Calculated properties

compound & space group & case & method & result & experimental value \\
\hline
HfGaIr2 & Fm-3m & - & DFT-PBEsol & density of states within about 0.2 eV of the Fermi energy 1.022 states/eV per atom; average vF 2.624 10⁵ m/s & - \\
C4H6Te2 & Fdd2 & - & HSE06+D3(BJ) & theoretical bandgap energy 3.38 eV & - \\
GeAs2Te4 & R3m & R3m order with 20% unlike pairs & rev-vdW-DF2 & energy per atom referenced to the R-3m-ordered phase with 40% unlike pairs -2.966 meV/atom & - \\
Yb4SiSe3 & Fmmm & - & DFT-PBEsol & atomic volume 23.5 Å3/atom & - \\
ordered Cd0.4Hg0.4Zn0.2Se & I-4m2 & +1% uniaxial strain along [001] & PET-OMAD-S (machine-learned potential) & atomic volume 27.2 Å3/atom & - \\
Kr & P63/mmc & at 1.5 GPa & HSE06+BSE & binding energy E_bind of the lowest momentum-direct exciton 1.333 eV; energy of the first bright exciton 7.468 eV; index of refraction n at a wavelength of 589 nm accounting for electron-hole attraction 1.604 & Kr (solid, Fm-3m) at ambient pressure: exciton binding energy = 1.5 eV (single crystal, n=1 Frenkel exciton), refractive index = 1.346 (at 546.1 nm, solid at the triple point) \\
rutile NbO2 & P4_2/mnm & - & rev-vdW-DF2 & theoretical bandgap energy 0.00 eV & NbO2 (I41/a): band gap = 0.88 eV \\
YFeO3 & R-3c & - & DFT (r2SCAN) & atomic volume 11.4 Å3/atom & YFeO3 (Pnma): volume = 11.19 Å³/atom (diffraction) \\